1. AgTaS$_3$(110) (Cmcm, orthorhombic), 13.0 Å film: WC ionization energy 5.38 eV
2. half-Heusler NiMnSb (F-43m), (110) surface, 4.1 Å film: r²SCAN work function 4.44 eV
3. FeCoP$_2$S$_6$ (C2, monoclinic): LDA net magnetic moment 0.52 μB/atom
4. barium tungsten oxide (C2/c, monoclinic): GGA-PBEsol (remark: doubtful: it relaxed to a cell whose proportions differ from the given one's by over 8%) calculated widest gap near the Fermi level 4.610 eV, calculated gap between filled and empty levels 4.610 eV
5. Ti (P6/mmm), (0001) surface, 10.3 Å film: GGA-PBE work function 3.64 eV; vs measured: Ti (P63/mmc): work function = 4.45 eV ((0001) face)
6. Si$_2$CGe (P$\bar{4}$m2, tetragonal), P substitutional on Ge (P$_{\mathrm{Ge}}$), 1 in 8: LDA density of states within about 0.4 eV of the Fermi level 0.130 states/eV per atom
7. PdPt$_2$Co$_3$O$_6$(010) (C2/m, monoclinic), 12.7 Å film: LDA density of states within about 0.2 eV of the Fermi level 0.465 states/eV per atom, spin polarisation near the Fermi level -27.60 %, largest spin moment on one atom 1.478 μB
8. rhombohedral chromic bromide, neutral Cr vacancy defect (v$_{\mathrm{Cr}}$), 32-atom cell: rev-vdW-DF2 net spin moment of the cell 18 μB, largest spin moment on one atom 2.868 μB
9. silver(I) nitrite (Imm2, orthorhombic), neutral Ag vacancy defect (v$_{\mathrm{Ag}}$), 32-atom cell, from the pure elements: rev-vdW-DF2 formation energy 0.79 eV
10. ordered HfVGe$_{0.5}$Si$_{0.5}$ (P4mm, tetragonal): GGA-PBEsol lattice constant a 3.639 Å, lattice constant c 7.158 Å
11. LiAgCo$_2$O$_4$(010) (C2/m, monoclinic), 5.7 Å film: GGA-PBEsol surface energy 1.41 J/m2
12. TiNbRu$_2$(110) (P4/mmm, tetragonal), 6.5 Å film: PW91 calculated band gap 0.00 eV
13. ScBiSb$_2$Te$_6$ (Pm, monoclinic), nanosheet, 2 layers: LDA (remark: doubtful) electron affinity 5.08 eV
14. ordered Ga$_{0.5}$Al$_{1.5}$O$_3$ (R$\bar{3}$, rhombohedral), Pb substitutional on Ga (Pb$_{\mathrm{Ga}}$), 1 in 4: GGA-PBE net spin moment of the cell 0.971 μB, largest spin moment on one atom 0.275 μB
15. titanium(II) selenide(10$\bar{1}$0) (P6$_3$/mmc, hexagonal), 11.6 Å film: SevenNet-l3i5 (machine-learned potential) surface energy 0.49 J/m2
16. stannic selenide, neutral Sn vacancy defect (v$_{\mathrm{Sn}}$) in a sheet, 36-atom cell: HSE electron affinity 5.15 eV
17. ordered BiSbSe$_{0.5}$S$_{1.5}$Te (Pm, monoclinic): PBE+D3(BJ) energy of mixing from BiSbSe2Te and BiSbS2Te in the P2/m structure -0.313 meV/atom
18. ordered Sn$_{0.25}$Si$_{0.25}$Ge$_{0.5}$(001) (C2/m, monoclinic), 7.1 Å film, hydrogen-capped: LDA electron affinity 3.93 eV
19. rubidium bromide(110) (Pm$\bar{3}$m, cubic), 22.4 Å film: PBE+D3(BJ) ionization energy 5.24 eV
20. ordered Al$_{0.5}$In$_{1.5}$S$_3$ (R3, rhombohedral): GGA-PBEsol (remark: doubtful) mean electronic relative permittivity 8.947, long-wavelength refractive index (mean over directions) 2.991
21. Li$_4$Cu$_3$AgS$_4$ (I$\bar{4}$2m, tetragonal): HSE calculated band gap 1.64 eV
22. alpha-PbO2-type tin(IV) oxide (Pbcn, orthorhombic): HSE06@PBE calculated smallest direct gap 3.068 eV; vs measured: SnO2 (Pbcn): band gap = 3.74 eV (film, optical transmission)
23. wurtzite ZnS (P63mc), P substituting for S, 1 in 18: GGA-PBE substitution energy 2.40 eV
24. ordered Ga$_{2.5}$Al$_{0.5}$N$_2$As (P3m1, trigonal), C substitutional on N (C$_{\mathrm{N}}$) (site 2 of 4), 1 in 12: r²SCAN (remark: doubtful) substitution energy 0.83 eV
25. HfNbCN (R3m, rhombohedral): LDA lattice constant a 3.148 Å, lattice constant c 15.49 Å, density 11.15 g/cm³, mean distance to the nearest neighbour 2.217 Å, shortest distance between two atoms 2.198 Å
26. Mg₂AgCuAs₂ (P4̄m2, tetragonal), (001) facet, 13.3 Å film: SevenNet-0 (machine-learned potential) surface energy 0.35 J/m2
27. SbScSe$_2$Te (R3m, rhombohedral), nanosheet, 1 layer: LDA (remark: doubtful) ionization energy 4.75 eV
28. ordered Hf$_{0.5}$Zr$_{0.5}$NI (R3m, rhombohedral), nanosheet, 1 layer: PBE+D3(BJ) (remark: doubtful) electron affinity 4.17 eV
29. CoCuAl (I4mm), (110) surface, 8.0 Å film: WC density of states within about 0.2 eV of the Fermi level 0.827 states/eV per atom
30. elemental silicon(001), 5.4 Å film, hydrogen-capped: HSE ionization energy 5.87 eV
31. In$_2$Ga$_4$AsSb$_5$ (Pm, monoclinic), neutral Sb vacancy defect (v$_{\mathrm{Sb}}$) (site 2 of 5), 24-atom cell: GGA-PBEsol density of states within about 0.4 eV of the Fermi level 0.188 states/eV per atom
32. ordered Hf$_{0.75}$Zr$_{0.25}$O$_2$ (Pmm2, orthorhombic), Y substitutional on Hf (Y$_{\mathrm{Hf}}$) (site 2 of 2), 1 in 6: MACE-MPA-0 (machine-learned potential) substitution energy 2.11 eV